When FeCrScB6 [No. 51] is calculated with DFT (PBE), the maximum atomic magnetic moment μ_max is 1.06 μB, the net magnetization is 0.00 T, the modulus of the electron spin polarization P(E_F) is 0.0 % and the energetic preference for ferromagnetism over the lowest-lying alternative ordering is -17 meV per magnetic atom.

We ran DFT (r2SCAN) on AlTl3Te3 [No. 2] and found that its magnetic moment is 0.0 μ_B/atom.

When tetragonal Ruddlesden-Popper Sr3Hf2O7 [I4/mmm] is calculated with hybrid DFT (HSE06), the calculated minimum direct band gap is 5.49 eV, the mass density is 6.89 g/cm^3 and the ΔE vs. competing phases is 27 meV atom⁻¹.

When CoLaN [No. 63] is calculated with DFT (r2SCAN), the formation enthalpy is -0.8 eV per atom.

When Rh2GdGeSi [No. 107] is calculated with the Hubbard-I limit (on PBEsol, with multiplets scaled to measurement), the f-ion valence in the Hubbard-I approximation is 3 and the VB → f electron transfer energy in the Hubbard-I limit is 4.7 eV.

When I2O5 [No. 2] is calculated with r²SCAN+D3, the mass density is 4.94 g/cm^3. In the lab, I2O5 (P21/c) shows a density of 4.98 g/cm³ (298 K).

We ran r²SCAN+U on CrAs2O7 [P1] (element: Li) and found that its mean binding energy of lithium atoms occupying interstitial voids is 5.00 eV per atom, its average Li intercalation voltage is 5.00 V, its volume increase of the Li-filled structure relative to the unfilled host is 5.1 %, its number of Li atoms inserted per formula unit is 1 and its ΔE vs. competing phases (Li-filled host) is -14 meV atom⁻¹.

We ran DFT (r2SCAN) on Mn2CaSi2C [No. 123] and found that its maximum atomic magnetic moment μ_max is 2.49 μB, its net magnetization is 0.00 T, its modulus of the electron spin polarization P(E_F) is 0.0 % and its energetic preference for ferromagnetism over the lowest-lying alternative ordering is -31 meV per magnetic atom.